Ir₅Al [P4/mmm] by PET-OMat-S (machine-learned potential) (remark: without LO-TO splitting) -> highest-frequency Γ mode without LO–TO splitting 306 cm⁻¹
cubic TiS₂, strained +3.38% in shear between [001] and [110] by GFN1-xTB (tight binding) -> energy difference ΔE with respect to the unstrained lattice 1.685 meV per atom, shearing stress (τ) 0.853 GPa
CH₄N₂Te [Pnma] by HSE06+D3 -> cell volume per atom 14.1 Å³ per atom
MgCd₂Hg₂Se₅ [C2] by B3PW91 (remark: doubtful: it includes the strain energy of another functional's geometry) -> energy relative to the ordered I-4m2 structure 1.549 meV per atom
NaLiNb₂Te₄ [P-3m1] by hybrid DFT (HSE06) -> calculated lowest direct band-gap energy E_dir 1.333 eV
Y₃AgPd₂Si₂Ge [Amm2] by DFT (r2SCAN) -> lattice parameter along the a axis 4.148 Å, length of lattice vector b 11.91 Å, lattice constant c 7.052 Å, volumetric mass density 6.827 g cm⁻³, ⟨dNN⟩ 2.713 Å, minimum distance from Ag to its nearest neighbors 2.731 Å
RbIrF₆ [R-3m] by mBJ -> largest on-site spin moment 1.514 μ_B
CmPt₂ [Fd-3m], uniaxially strained by +0.5% along [111] by DFT-PBEsol (remark: doubtful) -> spin polarization near the Fermi level -5.45 %
ordered Ga₀.₆₂₅Al₀.₃₇₅P [Amm2], uniaxially strained by -2% along [001] by GFN1-xTB (tight binding) -> energy difference ΔE with respect to the unstrained lattice 1.814 meV per atom, tension-positive uniaxial stress -1.311 GPa
KScSSe [R3m] by DFT (LDA) -> formation energy from the elements -1.92 eV/atom
C₆H₆S₆ [P2₁/c], under 4.5 GPa by rVV10 -> cell volume per atom 11.4 Å³ per atom [observed: C6H6S6 (P21/c) at ambient pressure: volume 14.51 Å³/atom (293 K, diffraction)]
NaAgBaFeV2O8 [P3m1] by hybrid DFT (HSE06) -> cell volume per atom 13.1 Å³ per atom
MnSnS₄ [P2/m], alternating spin-up and spin-down (010) planes by r2SCAN+rVV10 -> largest on-site spin moment 3.178 μ_B, energy referenced to the solution from a ferromagnetic initial guess 47.80 meV per Mn atom
Cs₂SH₂Br₄ [I4/mmm] by DD-r2SCANH -> calculated energy band gap 2.15 eV
cubic PdSe₂, under 10 GPa by DFT (r2SCAN) -> lattice parameter along the a axis 6.057 Å, volumetric mass density 7.902 g cm⁻³, ⟨dNN⟩ 2.431 Å, minimum distance from Pd to its nearest neighbors 2.535 Å, distance from Pd to its farthest first-shell neighbor 2.535 Å, ΔV/V -8.387 % [observed: PdSe2 (distorted pyrite-type orthorhombic, Pbca) at ambient pressure: density 6.77 g/cm³]
MgZnMo2O8 [P2] by DFT (LDA) -> electron effective mass 1.38 m_e
Ga₂SiO [I-42d] by DFT-PBEsol -> formation energy from the elements -0.55 eV/atom
AgNaIn2Te4 [I-42m] by TASK -> electron effective mass 0.18 m_e
Ir2InB [Cmcm] by PET-OMat-S (machine-learned potential) -> compression modulus 205 GPa
TiSnPtS₆ [P3m1] by LAK -> orientationally averaged effective hole mass (harmonic average) 1.471 m_e
ScMn₂Sn₂ [I4/mmm] by MACE-MPA-0 (machine-learned potential) (remark: not the ground state) -> cell volume per atom 19.9 Å³ per atom
ZrSn₂PtS₈ [P3m1], uniaxially strained by +3% along [1-100] by rev-vdW-DF2 (remark: doubtful) -> electron effective mass 0.61 m_e
MnPdSeS₃ [Cm], with the lattice vectors of MnNiSeS₃ by rev-vdW-DF2 -> DOS near EF (about ±0.2 eV) 0.430 states/eV per atom, spin polarization near the Fermi level -29.37 %, largest on-site spin moment 2.467 μ_B
Sc₄NiPt₃Cu₄Sn₄ [P-43m], biaxially strained by +3% in the (001) plane by DFT-PBEsol (remark: doubtful) -> energy difference ΔE with respect to the unstrained lattice 3.081 meV per atom
ZrTa₃C₄ [Pm-3m] by hybrid DFT (HSE06) -> DOS near EF (about ±0.2 eV) 0.221 states/eV per atom
CrMn2Co [Fm-3m], +0.8% biaxial strain in the (110) plane by PET-OMat-S (machine-learned potential) -> cell volume per atom 12.1 Å³ per atom
FeIr4In3 [P4/mmm] by MACE-MPA-0 (machine-learned potential) -> compression modulus 193 GPa
Be₂Zn₂STe₃ [Pmm2], under 1.5 GPa by hybrid DFT (HSE06) -> lattice parameter along the a axis 3.982 Å, length of lattice vector b 4.011 Å, lattice constant c 11.36 Å, volumetric mass density 5.159 g cm⁻³, ⟨dNN⟩ 2.411 Å, minimum distance from Te to its nearest neighbors 2.424 Å
AgCu₃ [Pmmn] by PET-OMAD-S (machine-learned potential) -> formation energy from the elements 0.05 eV/atom
Ca₃LaRh₄Sn₈ [Cm] by DFT (r2SCAN) -> cell volume per atom 22.6 Å³ per atom
CdSnSSe [Pmm2] by rVV10 -> cell volume per atom 25.5 Å³ per atom
Sn₃S [Pmm2] by HSEsol -> calculated energy band gap 0.00 eV